Q: What does DFT-PBEsol give for B2 cesium chloride (at p = 1.5 GPa)?
A: The mean atomic volume is 32 Å^3/atom.
When CsCl (Pm-3m) at ambient pressure is measured, the volume is 34.84 Å³/atom (diffraction).

Task: estimate the DFT-PBE result for hexagonal-diamond Ge (P63/mmc).
Answer: mean atomic volume 24 Å^3/atom
When Ge (Fd-3m) is measured, the volume is 22.64 Å³/atom (298 K, diffraction).

Task: estimate the BKS (force field) result for α-cristobalite silica.
Answer: mean atomic volume 13 Å^3/atom
Experimentally, SiO2 (P41212) has a volume of 14.27 Å³/atom (diffraction).

Task: estimate the DFT-PBEsol result for tetragonal Al₂InN₂As (I-4m2).
Answer: mean atomic volume 16 Å^3/atom